Simulation summary

crystal & space group & case & functional & result & observed \\
\hline
PrAgAl & Imm2 & - & r²SCAN & cell volume per atom 23.5 Å^3/atom & - \\
Ba2MgGe2O7 & P-421m & (102) surface & r²SCAN & surface energy per unit area 0.96 J m-2 & - \\
orthorhombic platinum technetium selenide Pt15TcSe16 & Fmmm, No. 69 & - & r²SCAN & shear elastic modulus 23 GPa; Young's modulus 65 GPa & - \\
triclinic lead zirconium oxide PbZr7O16 & P1, No. 1 & - & r²SCAN & ρ 6.58 g/cm3; energy above the convex hull of competing phases 29 meV atom⁻¹; E_coh 7.04 eV per atom & - \\
trigonal bismuth antimonide BiSb2 (0001) & P-3m1, No. 164 & - & RPBE & H adsorption energy (RPBE) 0.91 eV & - \\
AlB2-type ZrB2 & P6/mmm, No. 191 & Ca as a dilute alloying solute & r²SCAN & dissolution energy of calcium -0.61 eV; Ca dissolution enthalpy under solute-saturated conditions 0.56 eV; ΔV per Ca atom 3.5 Å^3 & - \\
orthorhombic BaGeSi3O9 & Ama2, No. 40 & - & r²SCAN & shear elastic modulus 73 GPa; Young's modulus 187 GPa & - \\
cubic ordered InSb0.75As0.25 & P-43m, No. 215 & In-site Cd & the study of a defect (r²SCAN+rVV10, against HSE06's band edges) & E_f(defect) at EF = (EV + EC)/2 for the most favorable chemical potentials 0.44 eV & - \\
tetragonal ZnGa2SiAs4 & I-42m, No. 121 & - & HSE & theoretical E_gap 1.72 eV & - \\
tetragonal Ti2CO (001) & I41/amd, No. 141 & - & r²SCAN & surface energy per unit area 1.77 J m-2 & - \\
orthorhombic neodymium iron oxide NdFeO3 & Pnma, No. 62 & - & r²SCAN & formation energy from the elements -2.76 eV per atom & formation enthalpy -1362 kJ/mol (298.15 K) \\
Y2PbO & I-42d & - & r²SCAN & formation energy from the elements -1.82 eV per atom & - \\
orthorhombic scandium vanadium silicide ScVSi & Immm, No. 71 & - & r²SCAN+rVV10 & formation energy from the elements -0.66 eV per atom & - \\
HgBeSi2N4 & I-4 & (100) surface & r²SCAN & IP 5.48 eV & - \\
InSnTe & R-3m & - & r²SCAN & net spin moment 0.00 Bohr magnetons per atom & - \\
tetragonal In2AsS & P4/mmm, No. 123 & - & r²SCAN & net spin moment 0.00 Bohr magnetons per atom & - \\
PtGaGe & F-43m & - & r²SCAN, for its lowest face & E_surf 0.87 J m-2; work function 4.63 eV & - \\
orthorhombic indium aluminum nitride InAl2N3 & Cmc21, No. 36 & - & r²SCAN, harmonic & r2SCAN wavenumber of the lowest Γ-point optical phonon (negative when imaginary) 132 1/cm; frequency of the top phonon branch at Γ at the r2SCAN level, ignoring LO-TO splitting 724 1/cm; lowest wavenumber of the cell-doubling phonons calculated with r2SCAN (negative if imaginary) 100 1/cm; max. imag. phonon freq. (r2SCAN, listed as negative, 0 if none) 0 1/cm; highest phonon frequency calculated with r2SCAN 845 1/cm; average phonon frequency ⟨ω⟩ calculated with r2SCAN 463 1/cm & - \\
tetragonal hafnium tantalum nitride HfTaN & P4/nmm, No. 129 & F interstitial defect & r²SCAN & interstitial fluorine binding energy 0.67 eV; V(host + one F atom) − V(host) 6.6 Å^3; change in total magnetization of the cell upon insertion of one F atom 0.00 μB & - \\
tetragonal titanium molybdenum nitride Ti4MoN4 (001) & I4/m, No. 87 & - & r²SCAN & vacuum work function 3.02 eV & - \\
hexagonal HfZrAu2Ga2 intermetallic & P-6m2, No. 187 & - & r²SCAN+rVV10 & formation energy from the elements -0.65 eV per atom & - \\
monoclinic cadmium zinc chromium oxide Cd24Zn7CrO32 & Cm, No. 8 & - & r²SCAN & shear elastic modulus 20 GPa; Young's modulus 58 GPa & - \\
hexagonal rhodium boride Rh5B4 & P63/mmc, No. 194 & - & r²SCAN & bulk modulus B 269 GPa & - \\
SmTaO4 & C2/c & - & r²SCAN & electronic contribution to the dielectric constant 4.31; lowest optical phonon frequency at Γ 107 1/cm; highest optical phonon frequency for q → 0 including the nonanalytic term 826 1/cm & - \\